Calculated properties

At the DFT (PBEsol) level, ZrCrN2 in R-3m, No. 166 shows a ΔHf of -1.25 eV/atom. At the DFT (PBE) level, HoFe5Al7 in Imm2 shows a ΔHf of -0.40 eV/atom. According to DFT (PBEsol), CoRuAl2 in P4/mmm, No. 123 has a ΔHf of -0.62 eV/atom. At the PBE+U level, EuNi5P3 in Cmcm shows a ΔHf of -0.74 eV/atom. According to DFT (PBE), LaWAs3 in R-3c, No. 167 (remark: doubtful: it includes the strain energy of another functional's geometry) has a ΔHf of -0.32 eV/atom. According to MS2, K5LiSe3 in P-62m, No. 189 (remark: doubtful: it includes the strain energy of another functional's geometry) has a ΔHf of -1.06 eV/atom. At the RPBE+D3 level, ordered Al0.5Ga0.5As in Pm, No. 6 (remark: doubtful: it includes the strain energy of another functional's geometry) shows a ΔHf of -0.41 eV/atom. According to DFT (PBEsol), YScN2 in Cm has a ΔHf of -1.93 eV/atom. According to DFT (PBEsol), LaBiAl2O6 in R32, No. 155 (remark: doubtful: it includes the strain energy of another functional's geometry) has a ΔHf of -2.86 eV/atom. According to DFT (PBEsol), CoCuIn3 in P3m1, No. 156 (remark: doubtful: it includes the strain energy of another functional's geometry) has a ΔHf of -0.02 eV/atom. According to r²SCAN+rVV10, Hf3Ta3C4 in P3m1 (remark: doubtful: it includes the strain energy of another functional's geometry) has a ΔHf of -0.66 eV/atom. At the DFT-LDA level, ZrTi4N5 in I4/mmm shows a ΔHf of -2.14 eV/atom. According to PBE+D3(BJ), Zr3TiS4Se4 in P3m1 has a ΔHf of -1.43 eV/atom. At the DFT (PBE) level, ordered PbS0.5Se0.5 in R-3m, No. 166 shows a ΔHf of -0.55 eV/atom. According to DFT (PBE), AuSbS2 in C2/c, No. 15 has a ΔHf of -0.17 eV/atom. According to DFT (PBEsol), Co7Ru in Im-3m, No. 229 has a ΔHf of 0.20 eV/atom. According to DFT (r2SCAN), indium antimonide (InSb) in P4/nmm, No. 129 (remark: doubtful: it includes the strain energy of another functional's geometry) has a ΔHf of 0.18 eV/atom. As measured, InSb (F-43m) has a formation enthalpy of -30.5 kJ/mol. At the PBE+D3(BJ) level, AuSe2NbO7 in Cmcm, No. 63 shows a ΔHf of -1.18 eV/atom. At the DFT (PBEsol) level, carbon dioxide-V shows a ΔHf of -1.03 eV/atom. According to DFT (PBE), KAg2PS4 in I-42m, No. 121 has a ΔHf of -0.48 eV/atom. At the DFT (PBEsol) level, SrFeNO2 in P4/mmm, No. 123 shows a ΔHf of -1.33 eV/atom. According to DFT (PBE), YGa3N4 in Cmmm, No. 65 has a ΔHf of -0.31 eV/atom. At the PET-OMat-S (machine-learned potential) level, Pb2Si2CGe3 in Amm2, No. 38 shows a ΔHf of 0.33 eV/atom. At the PET-MAD-S 1.6 (machine-learned potential) level, YInAl2N4 in P2/m, No. 10 shows a ΔHf of -1.06 eV/atom. At the PET-OMat-S (machine-learned potential) level, In2AlP2Sb in I4mm, No. 107 shows a ΔHf of 0.00 eV/atom. According to optB88-vdW, Lu2InGaSe6 in P-3m1 (remark: doubtful: the cell isn't fully relaxed) has a ΔHf of -0.93 eV/atom. According to rev-vdW-DF2, B2NP in P-6m2, No. 187 has a ΔHf of 0.11 eV/atom. At the PET-OMat-S (machine-learned potential) level, LiMg14Ga in Amm2 shows a ΔHf of -0.03 eV/atom. According to PBE+D3(BJ), ordered Mo2Se0.75Te0.25 in P3m1, No. 156 has a ΔHf of 0.22 eV/atom. At the rVV10 level, LaVS4 in P2/m, No. 10 (remark: doubtful: it includes the strain energy of another functional's geometry) shows a ΔHf of -1.24 eV/atom. According to PET-MAD-S 1.6 (machine-learned potential), Sb2GaP2As in P3m1 has a ΔHf of 0.06 eV/atom. According to DFT (PBEsol), TaSi2C3 in I-4m2, No. 119 has a ΔHf of 0.08 eV/atom.